{"formula": "LiLa2CuO2Se2", "sg": "P-4m2", "xc": "HSE06+BSE", "refractive index at 589 nm including excitonic effects": 2.647}
{"formula": "fluorite-type CuAl2", "sg": "Fm-3m", "xc": "DFT (PBEsol)", "average volume per atom [Å³ per atom]": 16, "measured": "CuAl2 (I4/mcm): volume = 14.96 Å³/atom (diffraction)"}
{"formula": "ZnMg3O4", "sg": "Imm2", "xc": "HSE06 hybrid DFT", "theoretical E_gap [eV]": 4.2}
{"formula": "Ga2AlPAs2", "sg": "I-4m2", "xc": "PET-MAD-S 1.6 (machine-learned potential)", "remark": "without LO-TO splitting", "maximum zone-center phonon frequency (no LO-TO splitting) [cm^-1]": 387}
{"formula": "Mg2Ge2AsP3", "sg": "C2", "xc": "r2SCAN meta-GGA", "average volume per atom [Å³ per atom]": 23}
{"formula": "SnGe12Si3", "sg": "P3m1", "case": "ε_biax = +1.5% in the (0001) plane", "xc": "r2SCAN meta-GGA", "ε_⊥ (normal to the (0001) plane) [%]": -0.437}
{"formula": "ScCu2GaO4", "sg": "P-3m1", "case": "+1.5% biaxial strain in the (0001) plane", "xc": "RS-DDH", "theoretical E_g (direct) [eV]": 3.458}
{"formula": "Sn7Se5Te2", "sg": "R-3m", "xc": "HSE06 hybrid DFT", "theoretical E_gap [eV]": 0.0}
{"formula": "AlGaN2", "sg": "P4/nmm", "case": "shear strain of +4.5% between the [110] and [001] directions", "xc": "mBJ", "theoretical E_gap [eV]": 3.2}
{"formula": "TaGeP", "sg": "P4/nmm", "xc": "HSE06 hybrid DFT", "average volume per atom [Å³ per atom]": 16}
{"formula": "Br", "sg": "R-3m", "xc": "HSE06+D3", "calculated density [g/cm3]": 3.302, "mean nearest-neighbour distance [Å]": 2.281, "cell parameter a [Å]": 4.337, "cell parameter along the c axis [Å]": 14.80, "mean first-shell distance ⟨R⟩ for the Br site [Å]": 2.281, "measured": "Br2 (orthorhombic, Cmce): density = 4.2 g/cm³ (0 K)"}
{"formula": "MoLu3O6", "sg": "R-3", "xc": "PET-OMat-S (machine-learned potential)", "remark": "without LO-TO splitting", "maximum zone-center phonon frequency (no LO-TO splitting) [cm^-1]": 627}